GGA-PBEsol run on MoRuAl [I4mm] finished: volume per atom = 14.0 Å^3/atom
r2SCAN+rVV10 run on NaRb2TlBr6 [R-3] finished: volume per atom = 33.4 Å^3/atom
CHGNet 0.3.0 (machine-learned potential) run on monoclinic FeNi2Te4 (iron nickel telluride) [No. 12], under biaxial strain of +3% in the (001) plane finished: volume per atom = 20.6 Å^3/atom
GGA-PBEsol run on cubic TiNbMn4 intermetallic [No. 216] finished: volume per atom = 12.5 Å^3/atom
MACE-MPA-0 (machine-learned potential) run on monoclinic CdZrGeO5 [No. 15] finished: volume per atom = 14.8 Å^3/atom
r²SCAN run on monoclinic Li5InO4 (lithium indium oxide) [No. 10] finished: volume per atom = 9.1 Å^3/atom
r2SCAN+rVV10 run on monoclinic HgPbS2 (mercury lead sulfide) [No. 8] finished: volume per atom = 27.6 Å^3/atom
GGA-PBEsol run on LaAsO3 [R3m] finished: volume per atom = 20.1 Å^3/atom
PBEsol+D3 run on orthorhombic carborundum [No. 65] finished: volume per atom = 14.5 Å^3/atom [experiment: SiC (R3m): volume = 10.33 Å³/atom (diffraction)]
GGA-PBEsol run on Cd3Zn4O7 [R3m] finished: volume per atom = 13.5 Å^3/atom
r²SCAN run on tetragonal BaLa2InN (barium lanthanum indium nitride) [No. 123] finished: volume per atom = 29.4 Å^3/atom
HISS+SOC run on monoclinic Ge5SSeTe3 [No. 8] finished: volume per atom = 25.9 Å^3/atom
MACE-MPA-0 (machine-learned potential) run on trigonal Ba2SrZr3O9 (barium strontium zirconium oxide) [No. 156] finished: volume per atom = 15.2 Å^3/atom
MS0 run on Sr2YScPt4Zn2 [C222] finished: volume per atom = 21.9 Å^3/atom
HISS+SOC run on tetragonal Cs2SnCl2I2 [No. 139], under biaxial strain of +0.8% in the (100) plane finished: volume per atom = 43.7 Å^3/atom
GGA-PBEsol run on tetragonal HfInSe (hafnium indium selenide) [No. 129] finished: volume per atom = 20.8 Å^3/atom
PET-OMat-S (machine-learned potential) run on tetragonal TaCu2Zn3 intermetallic [No. 123] finished: volume per atom = 14.0 Å^3/atom
DFT-LDA run on monoclinic Na3Ag2AuF6 (sodium silver gold fluoride) [No. 12] finished: volume per atom = 13.6 Å^3/atom
HSE run on 4H-ZnS [P63mc], -1% uniaxial strain along [0001] finished: volume per atom = 19.9 Å^3/atom [experiment: unstrained ZnS (4-layer polytype, P63mc): volume = 19.81 Å³/atom (diffraction)]
HSE run on orthorhombic Cd3Hg2S4Te [No. 44], at 1 GPa finished: volume per atom = 26.9 Å^3/atom
r²SCAN run on cubic Au3As (gold arsenide) [No. 221] finished: volume per atom = 29.2 Å^3/atom
HSE run on orthorhombic CN [No. 58], under biaxial strain of -1.5% in the (010) plane finished: volume per atom = 5.9 Å^3/atom
r²SCAN run on monoclinic Ti2RuSi2 (titanium ruthenium silicide) [No. 12] finished: volume per atom = 14.7 Å^3/atom
HSE run on TiWAl [Fmm2] finished: volume per atom = 15.8 Å^3/atom
HSE run on tetragonal CaMg3Rh4N4 (calcium magnesium rhodium nitride) [No. 121] finished: volume per atom = 13.8 Å^3/atom
PET-OMAD-S (machine-learned potential) run on SiGe [P4322], -1.2% uniaxial strain along [001] finished: volume per atom = 21.2 Å^3/atom
PET-OMat-S (machine-learned potential) run on trigonal K2AlO2F [No. 164] finished: volume per atom = 13.2 Å^3/atom
GGA-PBEsol run on cubic ScZrRhCu intermetallic [No. 216], at 3 GPa finished: volume per atom = 16.4 Å^3/atom
r2SCAN+rVV10 run on cubic LiPdAl2 intermetallic [No. 225] finished: volume per atom = 13.8 Å^3/atom [experiment: volume = 13.81 Å³/atom (diffraction)]
PET-OMat-S (machine-learned potential) run on tetragonal Pd2CoAu intermetallic [No. 123] finished: volume per atom = 14.9 Å^3/atom
PBEsol+D3(BJ) run on monoclinic Ga4TeSeS2 [No. 8] finished: volume per atom = 23.5 Å^3/atom
GGA-PBEsol run on rhombohedral LaCo2Al intermetallic [No. 166] (remark: doubtful: it relaxed to a cell whose proportions differ from the given one's by over 8%) finished: volume per atom = 18.1 Å^3/atom